According to an optimally tuned hybrid with spin-orbit coupling, SrO$_{3}$ (space group Aea2, #41) has a computed band gap of 6.85 eV. According to r2SCANh, Li2HfN2 (space group P-3m1) has a computed band gap of 2.94 eV. According to r2SCAN+rVV10, BaTe$_{2}$F$_{10}$ (space group C2/c, #15) has a computed band gap of 5.57 eV. At the DFT-HSE06 level, MoCa$_{3}$N$_{4}$ (space group Pmn2$_{1}$, #31) shows a computed band gap of 3.75 eV. According to an optimally tuned hybrid with spin-orbit coupling, Sn$_{2}$La$_{2}$SiO$_{9}$ (space group C2/m, #12) has a computed band gap of 5.87 eV. At the r2SCAN+rVV10 level, strontium diazenide (SrN$_{2}$) (space group I4/mmm, #139) shows a computed band gap of 0.00 eV. According to GW (G₀W₀@r2SCAN), Ca16SnGe15N32 (space group I-4) (start: r²SCAN) has a computed band gap of 4.19 eV. According to DFT-HSE06, Be15VO16 (space group P1) has a computed band gap of 3.15 eV. At the r2SCANh level, Ga$_{15}$SbN$_{16}$ (space group Im-3m, #229) shows a computed band gap of 0.00 eV. According to DFT-HSE06, SnGd$_{2}$Se$_{5}$ (space group Pbam, #55) has a computed band gap of 0.07 eV. Experiment gives SnGd2Se5 (phase not stated) an optical gap of 1.7 eV. At the DFT-HSE06 level, WSc$_{7}$B$_{24}$O$_{48}$ (space group P1, #1) shows a computed band gap of 3.18 eV. At the r2SCAN+rVV10 level, melilite-type BeCa$_{2}$Si$_{2}$O$_{7}$ shows a computed band gap of 5.76 eV. At the DFT-HSE06 level, ZnMg$_{3}$Se$_{4}$ (space group P-43m, #215) shows a computed band gap of 3.26 eV. According to DFT-HSE06, CrGaO$_{3}$ (space group R-3, #148) has a computed band gap of 5.08 eV. According to DFT-r2SCAN, KLiZnO2 (space group C2/m) has a computed band gap of 2.87 eV. According to DFT-HSE06, scheelite-type sodium dysprosium tungstate (space group I-4, #82) (remark: 4f levels left out) has a computed band gap of 5.41 eV. According to r2SCAN+rVV10, NbTeSe (space group R3m, #160) has a computed band gap of 0.00 eV. According to DFT-HSE06, Ga$_{2}$SiTe (space group I-42d, #122) has a computed band gap of 1.42 eV. According to DFT-HSE06, K3ScV2O8 (space group P-3m1) has a computed band gap of 4.71 eV. According to r2SCAN+rVV10, Bi$_{4}$Cs$_{2}$Se$_{7}$ (space group P2$_{1}$/m, #11) has a computed band gap of 1.01 eV. At the DFT-HSE06 level, Tm$_{2}$Te$_{5}$O$_{13}$ (space group P-1, #2) (remark: 4f levels left out) shows a computed band gap of 4.16 eV. According to DFT-HSE06, hexagonal CsSmO₂ (space group P6₃/mmc) (remark: 4f levels left out) has a computed band gap of 4.23 eV. According to HSE06+D3, stibioclaudetite (SbAsO3) (space group P21/c) has a computed band gap of 4.46 eV. According to DFT-r2SCAN, Sr8BeMn3Ge8O4S24 (space group I-4) has a computed band gap of 2.32 eV. At the DFT-HSE06 level, kesterite SnZnNa$_{2}$S$_{4}$ shows a computed band gap of 3.13 eV. As measured, it has a band gap of 3.1 eV (tetragonal). At the DD-RSH-CAM with spin-orbit coupling level, bismuth niobate (BiNbO$_{4}$) (space group Pnna, #52) shows a computed band gap of 4.81 eV. Experimentally, BiNbO4 (Pnna) has an optical gap of 3.08 eV (at an unstated temperature, by diffuse reflectance, on a polycrystal). According to DFT-r2SCAN, MnGe$_{2}$Se$_{4}$ (space group Cc, #9) has a computed band gap of 1.54 eV. At the DFT-HSE06 level, Sn$_{3}$BaS$_{4}$ (space group Pm, #6) shows a computed band gap of 1.26 eV. According to DFT-r2SCAN, MnNi$_{7}$S$_{16}$ (space group R-3, #148) has a computed band gap of 0.00 eV. According to DFT-HSE06, spinel Cu2GeO4 (space group I41/amd) has a computed band gap of 3.97 eV. At the DFT-r2SCAN level, Bi$_{2}$Ni$_{2}$Nd (space group P4/nmm, #129) (remark: 4f levels left out) shows a computed band gap of 0.00 eV. According to optB86b-vdW, CuBa$_{4}$ (space group C2/m, #12) has a computed band gap of 0.00 eV.